DFT results

Formula; Symmetry; System; experiment; Theory; Remark; Result
orthorhombic GaAlTe3; Imma, no. 74; -; -; GGA-PBEsol; -; "density 5.782 g/cm³; mean distance to the nearest neighbour 2.666 Å; lattice constant a 7.488 Å; lattice constant b 11.24 Å; lattice constant c 6.544 Å; mean distance from the Te site to its first shell of neighbours 2.738 Å"
rhombohedral SbScSe2Te; R3m, no. 160; -; -; PBE+D3(BJ); -; "density 5.729 g/cm³; mean distance to the nearest neighbour 2.790 Å; lattice constant a 3.983 Å; lattice constant c 28.62 Å; mean distance from the Sc site to its 6 nearest neighbours 2.814 Å"
orthorhombic CdHg4STe4; Imm2, no. 44; -; -; GGA-PBE; -; "density 7.049 g/cm³; mean distance to the nearest neighbour 2.762 Å; lattice constant a 4.598 Å; lattice constant b 23.02 Å; lattice constant c 6.486 Å; mean distance from the Hg site to its 4 nearest neighbours 2.835 Å"
orthorhombic HfZrO3Te; Pmm2, no. 25; -; -; GGA-PBEsol; -; "density 6.925 g/cm³; mean distance to the nearest neighbour 2.167 Å; lattice constant a 3.231 Å; lattice constant b 3.978 Å; lattice constant c 8.308 Å; mean distance from the Te site to its 2 nearest neighbours 2.820 Å"
orthorhombic Ga3AsSb2; Imm2, no. 44; -; -; GGA-PBEsol; doubtful; density 5.481 g/cm³
Heusler MnPd2Ge; Fm-3m, no. 225; under biaxial strain of -1.5% in the (001) plane; -; GGA-PBEsol; -; "density 9.860 g/cm³; mean distance to the nearest neighbour 2.652 Å; shortest distance from Pd to its first shell of neighbours 2.652 Å; longest distance from Pd to its first shell of neighbours 2.652 Å; strain normal to the (001) plane 3.045 %"
Li; Im-3m; -; density 0.534 g/cm³ (specific gravity), a = 3.46 Å (bcc, equilibrium value at absolute zero); GGA-PBEsol; -; "density 0.574 g/cm³; mean distance to the nearest neighbour 2.965 Å; lattice constant a 3.424 Å; mean distance from the Li site to its 8 nearest neighbours 2.965 Å"
monoclinic Mo4S4Se3Te; Pm, no. 6; -; -; r²SCAN+rVV10; -; "density 6.050 g/cm³; mean distance to the nearest neighbour 2.458 Å; lattice constant a 5.632 Å; lattice constant b 3.269 Å; lattice constant c 13.07 Å; β of the conventional cell 90.70 °"
rhombohedral MgZnHf2O6; R3, no. 146; -; -; LDA; -; "density 8.147 g/cm³; lattice constant a 5.258 Å"
trigonal C13Si3; P3m1, no. 156; -; -; GGA-PBEsol; -; "density 3.451 g/cm³; mean distance to the nearest neighbour 1.627 Å; lattice constant a 2.580 Å; lattice constant c 20.06 Å; mean distance from the C site to its 4 nearest neighbours 1.601 Å"
rhombohedral AlGaN2; R-3m, no. 166; -; -; GGA-PBE; -; "density 5.696 g/cm³; mean distance to the nearest neighbour 2.071 Å; lattice constant a 2.951 Å; lattice constant c 14.46 Å; mean distance from the Al site to its 6 nearest neighbours 2.055 Å"
orthorhombic Cd2Be2S3Se; Pmm2, no. 25; -; -; LDA; -; "density 4.517 g/cm³; mean distance to the nearest neighbour 2.275 Å; lattice constant a 3.691 Å; lattice constant b 3.729 Å; lattice constant c 11.16 Å; mean distance from the Be site to its 4 nearest neighbours 2.169 Å"
tetragonal MnCo2O4; I41/amd, no. 141; -; -; LDA; -; "density 6.185 g/cm³; mean distance to the nearest neighbour 1.896 Å; lattice constant a 5.645 Å; lattice constant c 7.981 Å; mean distance from the Co site to its 6 nearest neighbours 1.892 Å"
trigonal CdHgBe2S4; P3m1, no. 156; -; -; GGA-PBE; -; "density 4.792 g/cm³; mean distance to the nearest neighbour 2.222 Å; lattice constant a 3.770 Å; lattice constant c 12.93 Å; mean distance from the Be site to its 4 nearest neighbours 2.216 Å"
Ta3Zr2N5; R-3m; -; -; GGA-PBE; -; "density 11.72 g/cm³; mean distance to the nearest neighbour 2.222 Å; lattice constant a 3.168 Å; lattice constant c 38.91 Å; mean distance from the Ta site to its 6 nearest neighbours 2.211 Å"
tetragonal CaLiO2; P4/mmm, no. 123; -; -; GGA-PBEsol; -; "density 2.911 g/cm³; mean distance to the nearest neighbour 2.028 Å; lattice constant a 3.765 Å; lattice constant c 3.180 Å; mean distance from the Li site to its 4 nearest neighbours 1.882 Å"
trigonal Cu2ScAlO4; P-3m1, no. 164; -; -; GGA-PBE; -; "density 4.668 g/cm³; mean distance to the nearest neighbour 1.905 Å; lattice constant a 3.065 Å; lattice constant c 11.50 Å; mean distance from the Sc site to its 6 nearest neighbours 2.084 Å"
HfGe2N4; R3m; -; -; GGA-PBEsol; -; "density 8.069 g/cm³; mean distance to the nearest neighbour 1.975 Å; lattice constant a 6.007 Å; lattice constant c 15.00 Å; mean distance from the Hf site to its first shell of neighbours 2.091 Å"
hexagonal InCuSc2O4; P-6m2, no. 187; -; -; GGA-PBE; -; "density 4.971 g/cm³; mean distance to the nearest neighbour 2.039 Å; lattice constant a 3.213 Å; lattice constant c 12.41 Å; mean distance from the Sc site to its 6 nearest neighbours 2.128 Å"
orthorhombic TaSbO5; Amm2, no. 38; -; -; GGA-PBEsol; -; "density 6.568 g/cm³; mean distance to the nearest neighbour 1.930 Å; lattice constant a 3.840 Å; lattice constant b 3.864 Å; lattice constant c 13.04 Å; mean distance from the Sb site to its 6 nearest neighbours 1.985 Å"
trigonal TiMoN2; P3m1, no. 156; -; -; GGA-PBEsol; -; "density 7.421 g/cm³; mean distance to the nearest neighbour 2.129 Å; lattice constant a 2.842 Å; lattice constant c 16.49 Å; mean distance from the Ti site to its 6 nearest neighbours 2.113 Å"
monoclinic SnGe3O8; C2/m, no. 12; -; -; GGA-PBEsol; -; "density 6.374 g/cm³; mean distance to the nearest neighbour 1.907 Å; lattice constant a 8.975 Å; lattice constant b 5.958 Å; lattice constant c 4.528 Å; β of the conventional cell 90.80 °"
monoclinic LiSbS2; C2/c, no. 15; -; a = 8.021, b = 7.924, c = 6.699 Å (293 K, powder X-ray diffraction, on the paper's own axes); r²SCAN; -; "density 3.777 g/cm³; lattice constant a 7.883 Å; lattice constant b 7.905 Å; lattice constant c 6.701 Å; β of the conventional cell 125.7 °; shortest distance from Li to another atom 2.693 Å"
Sr2HfZrO6; P4/m; -; -; GGA-PBEsol; -; "density 6.588 g/cm³; mean distance to the nearest neighbour 2.176 Å; lattice constant a 5.731 Å; lattice constant c 4.151 Å; mean distance from the Zr site to its 6 nearest neighbours 2.082 Å"
NbTi2Se6; C2/m; -; -; PBE+D3(BJ); -; "density 5.936 g/cm³; mean distance to the nearest neighbour 2.550 Å; lattice constant a 13.35 Å; lattice constant b 3.457 Å; lattice constant c 8.450 Å; β of the conventional cell 108.1 °"
tetragonal TaIrCoAl; P4mm, no. 99; -; -; GGA-PBEsol; -; "density 14.08 g/cm³; mean distance to the nearest neighbour 2.544 Å; lattice constant a 2.845 Å; lattice constant c 6.688 Å; mean distance from the Ir site to its 14 nearest neighbours 2.821 Å"
tetragonal TaO2Br; P4/mmm, no. 123; -; -; GGA-PBE; -; "density 6.057 g/cm³; mean distance to the nearest neighbour 2.122 Å; lattice constant a 3.889 Å; lattice constant c 5.308 Å; mean distance from the Br site to its 2 nearest neighbours 2.654 Å"
tetragonal InSe; I4/mcm, no. 140; -; InSe (phase not stated): density 5.55 g/cm³; GGA-PBEsol; -; "density 6.113 g/cm³; mean distance to the nearest neighbour 2.803 Å; lattice constant a 7.916 Å; lattice constant c 6.721 Å; mean distance from the Se site to its 2 nearest neighbours 2.618 Å"
monoclinic In3GaS4; Cm, no. 8; -; -; PBE+D3(BJ); -; "density 4.509 g/cm³; mean distance to the nearest neighbour 2.456 Å; lattice constant a 16.09 Å; lattice constant b 3.797 Å; lattice constant c 6.601 Å; β of the conventional cell 97.91 °"
cubic LaB6; Pm-3m, no. 221; -; density 4.76 g/cm³ (cubic, 298 K), a = 4.157 Å (296 K); GGA-PBEsol; -; "density 4.798 g/cm³; mean distance to the nearest neighbour 1.848 Å; lattice constant a 4.132 Å; mean distance from the La site to its 24 nearest neighbours 3.036 Å"
cubic NaLiSe; F-43m, no. 216; under biaxial strain of -2.25% in the (001) plane; -; GGA-PBE; -; "density 2.728 g/cm³; mean distance to the nearest neighbour 2.783 Å; shortest distance from Na to its first shell of neighbours 2.783 Å; longest distance from Na to its first shell of neighbours 2.783 Å; strain normal to the (001) plane 1.393 %"
orthorhombic CuZnTlSb2; Pmmm, no. 47; -; -; GGA-PBE; -; "density 7.401 g/cm³; mean distance to the nearest neighbour 2.776 Å; lattice constant a 3.344 Å; lattice constant b 3.661 Å; lattice constant c 10.57 Å; mean distance from the Tl site to its 4 nearest neighbours 3.413 Å"